Compound	Symmetry	Theory	Result	measured
H6 Mg2 Ru1	Fm$\bar{3}$m, no. 225	the RPA on formation and cohesion (on PBE's orbitals)	formation energy by the RPA -0.33 eV per atom; cohesive energy by the RPA 2.92 eV per atom	-
Ba2LuTaO6	Fm-3m	PBE	density 8.01 g/cm³; cohesive energy 6.65 eV/atom	-
Fe1 O1	P4$_{2}$/mmc, no. 131	r²SCAN+U	energy of formation -1.38 eV/atom	Fe1 O1 (wüstite, Fm-3m): formation enthalpy -272 kJ/mol (298.15 K, actual composition about Fe0.95O)
Ca3 Fe4 La1 O12	Cm, no. 8	r2SCAN	net moment 0.00 μB/atom	-
Ga2 Nb1 Zn1	I4/mmm, no. 139	r2SCAN	energy of formation -0.24 eV/atom	-
Cu2Te	P-3m1	HSE06	calculated band gap 0.52 eV	Cu2Te (hexagonal): band gap 1.1 eV (300 K, direct, uncertain)
As2 F1 Mn2 Rb3	I4/mmm, no. 139	PBE	density 4.13 g/cm³; energy above competing phases 24 meV/atom; cohesive energy 3.05 eV/atom; states at Fermi level 0.04 per eV per atom	-
Ni1 Pt1 Si1	Pnma, no. 62	r2SCAN	calculated band gap 0.00 eV	Ni1 Pt1 Si1 (P-62m): band gap 0 eV (metallic, no gap)
Al2 Cd1 S3 Se1	P1, no. 1	DD-r²SCANH with spin-orbit coupling	excess of the least direct gap over the band gap by DD-r2SCANH 0.07 eV	-
Cu1 F4 Na1	Cmc2$_{1}$, no. 36	r²SCAN+rVV10	volume 12.1 Å³/atom	-
RbI	P63/mmc	r2SCAN	volume 63.3 Å³/atom	RbI (Fm-3m): volume 49.21 Å³/atom (diffraction)
Ba2 O8 P2 Sr1	R$\bar{3}$m, no. 166	r2SCAN	net moment 0.00 μB/atom	-
AgCuF5	P-1	r2SCAN	largest atomic moment 1.05 μB; magnetisation 0.00 T; lead of parallel spins over the best other order -116.2 meV per magnetic atom	-
MgTiTeCl3	P3m1	r²SCAN+U+rVV10	density 3.48 g/cm³; energy above competing phases 59 meV/atom	-
Ni5 Pt1 Ti2	C2/m, no. 12	r2SCAN	volume 12.1 Å³/atom	-
beta-LiAlH$_{4}$	-	DD-RSH-CAM	calculated band gap 6.25 eV	-
Cl8 Hf1 Zr1	P2, no. 3	PBE	density 2.58 g/cm³; energy above competing phases 0 meV/atom; cohesive energy 4.27 eV/atom	-
Li1 Mg3 Sc3 Si2	P$\bar{6}$2m, no. 189	PBE	energy of formation -0.35 eV/atom	-
Ir1 K2 Pt1 Te4	P$\bar{3}$m1, no. 164	r2SCAN	volume 28.8 Å³/atom	-
Pd6Si2P	P-6	r2SCAN	volume 14.2 Å³/atom	-
Ba2 O6 Sb1 Tl1	Fm$\bar{3}$m, no. 225	PBE	volume 15.5 Å³/atom	-
AsO2F	P-1	r²SCAN+D4	energy of formation -1.57 eV/atom	-
F3 Li1 Sn1	R3m, no. 160	r2SCAN	net moment 0.00 μB/atom	-
Ag1 B1 K2 Se4	P$\bar{1}$, no. 2	PBE	net moment 0.00 μB/atom	-